formula & symmetry & case & experiment & theory & remark & WF [eV] \\
\hline
Nb2CN & R-3m & (11-20) surface, 9.4 Å film & - & DFT-PBE & - & 3.71 \\
(110)-oriented TiTaSi$_4$ surface & F222, no. 22 & 8.3 Å thick film & - & DFT-PBE & - & 4.21 \\
CoAl & R-3m & (11-20) surface, 5.4 Å film & - & DFT-PBEsol & - & 4.22 \\
(001)-oriented B20 NiSi surface & - & 6.7 Å thick film & NiSi (Pnma): work function = 4.82 eV & DFT (LDA) & - & 4.75 \\
MoReS$_4$ & Pm, no. 6 & 2D sheet, layer count 1 & - & DFT (LDA) & - & 4.76 \\
VSnS$_2$Se$_2$ & Pm, no. 6 & 2D sheet, layer count 1 & - & PBE+D3(BJ) & doubtful & 5.38 \\
La & - & (0001) surface slab, around 9 Å in thickness & - & WC & - & 2.32 \\
(100)-oriented HfWO$_4$ surface & Cmmm, no. 65 & 6.8 Å thick film & - & DFT (LDA) & - & 4.76 \\
Ge2SSe & - & Bi substituting for Ge (next to 2 S and 1 Se) in a sheet, 1 in 16 & - & DFT (LDA) & doubtful & 3.79 \\
(100)-oriented FePtPd$_2$Ni$_2$ surface & C2, no. 5 & 4.3 Å thick film & - & DFT-PBEsol & - & 5.20 \\
2H graphite (C) & - & 2D sheet, number of layers: 3 & C (graphene, P63/mmc): work function = 4.6 eV (monolayer) & rev-vdW-DF2 & - & 4.46 \\
(110)-oriented ScTaFe$_2$ surface & Fm-3m, no. 225 & 6.4 Å thick film & - & DFT-r2SCAN & doubtful & 4.29 \\
(11-20)-oriented AlB2-type YSi$_2$ surface & - & 6.1 Å thick film & YSi2 (phase not stated): work function = 3 eV & WC & - & 3.89 \\
AuCuSnBi & P3m1 & (11-20) surface, 8.9 Å film & - & DFT-PBE & - & 4.36 \\
(11-20)-oriented NbWCN surface & P3m1, no. 156 & 4.4 Å thick film & - & DFT (LDA) & - & 4.02 \\
In$_2$BiTe$_3$ & - & (10-10) surface slab, roughly 8 Å in thickness, a {211} face of the cubic parent, outermost indium substituted with yttrium & - & DFT-PBEsol & - & 4.93 \\
Si2CGe & Pmn21 & (100) surface, 5.0 Å film & - & DFT-PBEsol & - & 4.99 \\
(11-20)-oriented AgInTe$_2$ surface & R-3m, no. 166 & 8.4 Å thick film & - & optB88-vdW & doubtful & 4.91 \\
(010)-oriented SrGa$_2$Al$_2$ surface & Imm2, no. 44 & 6.7 Å thick film & - & DFT-PBE & - & 3.54 \\
(010)-oriented IrNiSi$_2$ surface & Pmn2$_1$, no. 31 & 10.5 Å thick film & - & DFT-PBE & - & 4.91 \\
PtNiAl2 & I4/mmm & (100) surface, 8.3 Å film & - & DFT-PBEsol & - & 4.78 \\
SnCuO$_2$ & P4mm, no. 99 & 2D sheet, number of layers: 4 & - & r2SCAN+D3(BJ) & doubtful & 5.13 \\
InBi & - & (100) surface slab, approx. thickness 12 Å, As instead of the outermost Bi & - & DFT-PBEsol & - & 4.26 \\
(100)-oriented AgInSe$_2$ surface & P4/nmm, no. 129 & 5.9 Å thick film & - & DFT-r2SCAN & - & 4.87 \\